DFT results

BaMn2As2 in I4/mmm
functional: LAK
longitudinal speed of sound: 3.91 km/s
transverse speed of sound: 2.22 km/s
Debye temperature: 247 K
experiment: Debye temperature = 246 K (tetragonal ThCr2Si2-type, calorimetric, low-temperature heat capacity)

YNiGe3 in Cmmm
functional: r2SCAN+rVV10
longitudinal speed of sound: 5.46 km/s
transverse speed of sound: 3.21 km/s
Debye temperature: 405 K
experiment: Debye temperature = 236 K (from the heat capacity, on a single crystal)

YBCO (Ba2YCu3O7)
functional: rVV10
longitudinal speed of sound: 5.57 km/s
transverse speed of sound: 2.99 km/s
Debye temperature: 412 K
experiment: longitudinal speed of sound = 4.2 km/s (ceramic, 300 K), transverse speed of sound = 2.6 km/s (ceramic, 300 K), Debye temperature = 410 K (Y-123, calorimetric, from C/T fit for T^2 = 40-100 K2, low-temperature specific heat)

rock salt EuO
functional: AM05
longitudinal speed of sound: 4.71 km/s
transverse speed of sound: 2.78 km/s
Debye temperature: 367 K
experiment: Debye temperature = 350 K

B1 LiH
functional: MS2
longitudinal speed of sound: 10.9 km/s
transverse speed of sound: 7.48 km/s
Debye temperature: 1221 K
experiment: longitudinal speed of sound = 10.05 km/s (polycrystal, 298 K, 7Li isotope, ultrasound), transverse speed of sound = 6.7 km/s (polycrystal, 298 K, 7Li isotope, shock waves), Debye temperature = 953 K (0 to 300 K, calorimetric, 7Li isotope, average over 0-300 K)

CsSCN in Pnma
functional: revPBE+D3
longitudinal speed of sound: 2.29 km/s
transverse speed of sound: 1.09 km/s
Debye temperature: 115 K
experiment: Debye temperature = 132 K (from elastic constants, from room-temperature ultrasonic elastic constants)

PbTaSe2 in P-6m2
functional: AM05
longitudinal speed of sound: 3.19 km/s
transverse speed of sound: 1.57 km/s
Debye temperature: 164 K
experiment: Debye temperature = 144 K (single crystal, calorimetric, low-temperature heat capacity)

marcasite-type FeSe2 in Pnnm
functional: DFT (r2SCAN)
longitudinal speed of sound: 6.02 km/s
transverse speed of sound: 3.76 km/s
Debye temperature: 483 K
experiment: Debye temperature = 366 K (calorimetric)

Co2Al5 in P63/mmc
functional: vdW-DF3-opt2
longitudinal speed of sound: 7.46 km/s
transverse speed of sound: 4.41 km/s
Debye temperature: 608 K
experiment: Debye temperature = 601 K (single crystal, calorimetric, relaxation calorimetry)

tetragonal TlInTe2
functional: DFT (LDA)
longitudinal speed of sound: 2.63 km/s
transverse speed of sound: 1.49 km/s
Debye temperature: 158 K
experiment: Debye temperature = 148 K (TlSe type)

KAl3(SO4)2(OH)6 in R-3m
functional: optB86b-vdW
longitudinal speed of sound: 6.99 km/s
transverse speed of sound: 4.36 km/s
Debye temperature: 667 K

Li2Pd3B in P4332
functional: vdW-DF2
longitudinal speed of sound: 4.26 km/s
transverse speed of sound: 1.68 km/s
Debye temperature: 226 K
experiment: Debye temperature = 221 K (cubic, calorimetric, low-temperature fit, normal state at 7 T, heat capacity)